{"compound": "Sm2Co3Ga9", "space_group": "Cmcm", "method": "DFT (r2SCAN)", "ΔH_f [eV/atom]": -0.45}
{"compound": "RuZrBiO6", "space_group": "P312, No. 149", "system": "temperature: 300", "method": "DFT (PBEsol)", "remark": "without scattering by spins", "κ_L in the highest-conductivity direction (BTE, PBEsol, 300 K) [W/(m K)]": 3.12, "orientation-averaged κ_ph at 300 K with all elements monoisotopic, from PBEsol Boltzmann transport [W/(m K)]": 3.03, "phonon thermal conductivity in the a direction at 300 K from the BTE with PBEsol force constants [W/(m K)]": 3.12, "PBEsol phonon thermal conductivity in the b direction at 300 K from Boltzmann transport theory [W/(m K)]": 3.12, "PBEsol phonon thermal conductivity in the c direction at 300 K from the Boltzmann transport equation [W/(m K)]": 2.84}
{"compound": "kagome-staircase V2Ni3O8", "method": "DFT (r2SCAN)", "remark": "the magnetic order is undecided", "maximum local magnetic moment [μ_B]": 1.61, "magnetisation μ_0M [T]": 0.17, "magnetic energy difference ΔE = E_other − E_FM (lowest-energy other order) [meV per magnetic atom]": -2, "experimental value": "ordered moment = 2.28 μB (single crystal, for Ni, 0.1 K, single-crystal neutron diffraction)"}
{"compound": "Mn5C2", "space_group": "C2/c, No. 15", "system": "NM calculation", "method": "DFT (r2SCAN)", "density [g/cc]": 8.07, "E_coh per atom [eV/atom]": 4.23, "density of states at the Fermi level [per eV per atom]": 0.981, "experimental value": "Mn5C2 (C2/c): density = 7.36 g/cm³ (X-ray)"}
{"compound": "TaLi6KO6", "space_group": "R-3m, No. 166", "method": "hybrid DFT (HSE06)", "remark": "without LO-TO splitting", "highest phonon wavenumber at q = 0 (without LO–TO splitting) [cm-1]": 745}
{"compound": "Co2La2Br", "space_group": "P-6m2, No. 187", "method": "DFT (r2SCAN)", "remark": "the magnetic order is undecided", "maximum local magnetic moment [μ_B]": 1.71, "magnetisation μ_0M [T]": 0.24, "abs((N_↑ − N_↓)/(N_↑ + N_↓)) at E_F [%]": 43, "magnetic energy difference ΔE = E_other − E_FM (lowest-energy other order) [meV per magnetic atom]": 2}
{"compound": "Mg4GeSi", "space_group": "R-3m, No. 166", "method": "r2SCAN+rVV10", "κ_L along the highest-κ direction at 300 K (r2SCAN, BTE) [W/(m K)]": 7.39}
{"compound": "stannite SnMgCu2S4", "method": "r2SCAN's bands fitted to HSE06's (with spin-orbit coupling)", "electronic band gap used (HSE06 hybrid functional, spin-orbit effects included) [eV]": 1.50}
{"compound": "GeSe2", "space_group": "Ibam", "method": "HSE06+D3", "computed minimum direct band gap [eV]": 1.98, "density [g/cc]": 4.67, "energy relative to competing phases [meV/atom]": 46, "experimental value": "GeSe2 (P21/c): band gap = 2.5 eV (crystalline); GeSe2 (amorphous): density = 4.16 g/cm³ (293 K)"}
{"compound": "BaTi4O9", "space_group": "Pmmn", "method": "DD-RSH-CAM with spin-orbit coupling", "computed E_g^dir − E_g (DD-RSH-CAM) [eV]": 0.26}
{"compound": "(110)-oriented ThK4O4 surface", "space_group": "P-1, No. 2", "method": "DFT (r2SCAN)", "remark": "perhaps lowered by a distortion", "surface energy [J/m2]": 0.33}
{"compound": "In2TeSe4", "space_group": "I4/m", "method": "AMSET without the carriers' screening of phonons (r2SCAN's bands fitted to HSE06's, with spin-orbit coupling)", "μ_n at 300 K from AMSET [cm²/(V s)]": 131, "AMSET power factor at 300 K and optimal electron doping [μW/(cm K²)]": 8.8, "AMSET-predicted Seebeck coefficient α at 300 K for 10¹⁹ cm⁻³ electron doping [μV K⁻¹]": -218, "peak dimensionless figure of merit for electron carriers at 300 K with an assumed phonon thermal conductivity κ_ph": 0.22, "electron mobility μ_e at 300 K along the second-highest-mobility axis (AMSET) [cm²/(V s)]": 135, "Fröhlich scattering rate for electrons in the pristine material at 300 K [per ps]": 56.4}
{"compound": "Fe3InSi2", "space_group": "P6/mmm", "system": "(20-21) surface", "method": "DFT (r2SCAN)", "surface energy [J/m2]": 1.63}
{"compound": "Ca3Zr2O7", "space_group": "Cmcm", "method": "an optimally tuned hybrid (PBE-based, with a spin-orbit correction)", "computed optimally tuned hybrid-functional separation between the lowest direct gap and the fundamental gap [eV]": 0.00}
{"compound": "ThLi2N2", "space_group": "P-3m1, No. 164", "method": "hybrid DFT (HSE06)", "computed energy gap [eV]": 3.28}
{"compound": "FeCuPr2O6", "space_group": "P2_1/c, No. 14", "method": "r2SCAN+U", "compression modulus [GPa]": 168}
{"compound": "PtLa2Si2", "space_group": "C2/m, No. 12", "method": "DFT (r2SCAN)", "density of states at the Fermi level [per eV per atom]": 0.592}
{"compound": "Sc2CaO4", "space_group": "Cmcm, No. 63", "method": "PBE0", "cell volume per atom [Å³/atom]": 11.8, "experimental value": "Sc2CaO4 (Pnma): volume = 12.20 Å³/atom (diffraction)"}
{"compound": "(100)-oriented Sr2GeS4 surface", "space_group": "Ama2, No. 40", "method": "DFT (r2SCAN)", "surface energy [J/m2]": 0.50}
{"compound": "Al2ZnGeN4", "space_group": "Pmn2_1, No. 31", "system": "carriers: both", "method": "PBEsol, with the gap widened to HSE06's", "electronic dielectric constant with a scissor shift to the HSE06 band gap": 4.6, "static dielectric constant ε_0 with a scissor correction to the HSE06 gap": 8.7}
{"compound": "SO3", "space_group": "P2_1/c, No. 14", "method": "r2SCAN+rVV10", "κ_L along the highest-κ direction at 300 K (r2SCAN, BTE) [W/(m K)]": 5.22}
{"compound": "GaAl4Sb5", "space_group": "Imm2", "method": "r2SCAN+rVV10", "ΔH_f [eV/atom]": -0.23}
{"compound": "C15 Co2Zr", "space_group": "Fd-3m, No. 227", "method": "DFT (r2SCAN)", "maximum local magnetic moment [μ_B]": 1.39, "magnetisation μ_0M [T]": 0.56, "abs((N_↑ − N_↓)/(N_↑ + N_↓)) at E_F [%]": 33, "magnetic energy difference ΔE = E_other − E_FM (lowest-energy other order) [meV per magnetic atom]": 47}
{"compound": "BiThSb", "space_group": "P4/nmm, No. 129", "method": "r2SCAN, from the optical spectrum", "plasma frequency of the conduction electrons [eV]": 4.76}
{"compound": "(101)-oriented Be2CdHgS4 surface", "space_group": "I-42m, No. 121", "method": "r2SCAN+rVV10", "surface energy [J/m2]": 0.67}
{"compound": "CaSc4O6", "space_group": "Cmcm", "method": "DFT (r2SCAN)", "ΔH_f [eV/atom]": -3.48}
{"compound": "Ga2SiTe", "space_group": "I-42d, No. 122", "system": "temperature: 600, bands: hse06, doping: 19", "method": "Boltzmann transport at a constant relaxation time (r2SCAN's bands fitted to HSE06's, with spin-orbit coupling)", "Seebeck coefficient at 600 K and a hole concentration of 10¹⁹ cm⁻³ in the constant relaxation time approximation [μV K⁻¹]": 334, "conductivity mass of holes (p = 10¹⁹ cm⁻³, T = 600 K) [m_0]": 0.42, "N_v*K* for 10¹⁹ holes/cm³ at T = 600 K": 2.0, "maximum p-type power factor at 600 K (τ = 10 fs) [μW/(cm K²)]": 22.3, "maximum p-type power factor along the best axis at 600 K (τ = 10 fs) [μW/(cm K²)]": 23.1, "ratio of the maximum p-type power factor along the best axis to the worst-axis power factor at the same carrier concentration and 600 K": 1.1}
{"compound": "Ga2Zn3CdAg2S8", "space_group": "P1, No. 1", "method": "hybrid DFT (HSE06)", "computed energy gap [eV]": 2.67}
{"compound": "ZnBeGe2Sb4", "space_group": "I-42m, No. 121", "system": "temperature: 300, mass of: Sb, mass: 74.9", "method": "Boltzmann equation in the hybrid HSE06, with Sb's mass set to 74.9", "remark": "without scattering by electrons; metallic, and in good metals electrons carry most of the heat; the lattice part leaves out scattering by electrons, so may be too high", "HSE06 Boltzmann-transport mean phonon thermal conductivity at 300 K with mass substitution on one element [W/(m K)]": 23.42, "maximum directional κ_lat at T = 300 K from the phonon BTE with HSE06 force constants and an artificial mass for one element [W/(m K)]": 24.40, "phonon thermal conductivity κ_ph in the lowest-κ direction at 300 K, from the Boltzmann equation with the HSE06 hybrid functional and a modified mass for one element [W/(m K)]": 21.46, "HSE06 BTE anisotropy factor of κ_lat (max/min over directions) at T = 300 K with the mass of one atomic species changed": 1.14, "directionally averaged lattice thermal conductivity of the isotopically pure crystal at 300 K from the Boltzmann transport equation using HSE06, with an altered atomic mass for one element [W/(m K)]": 24.64, "κ_lat(300 K) along the a axis from the BTE with HSE06 force constants and mass substitution on one element [W/(m K)]": 24.40}
{"compound": "AgBiTe2", "space_group": "R-3m", "method": "r2SCAN+rVV10", "ΔH_f [eV/atom]": -0.18}
{"compound": "Sn2Be2As3P", "space_group": "C2, No. 5", "method": "a fit to the RPA's screening (on r2SCAN's bands)", "range-separation parameter μ [Å⁻¹]": 1.21}
{"compound": "Al3La4O10", "space_group": "I4/mmm, No. 139", "method": "r2SCAN+rVV10", "smallest principal plasma frequency ħω_p [eV]": 0.44, "principal plasma energy ratio ħω_p,mid/ħω_p,max": 1, "flat-surface solar absorptance [%]": 84, "light transmittance τ_v of a layer of thickness 200 nm under daylight illumination [%]": 22, "−Re(ε)/Im(ε) at a wavelength of 555 nm": 0.00, "reflectivity R(λ = 555 nm) [%]": 10}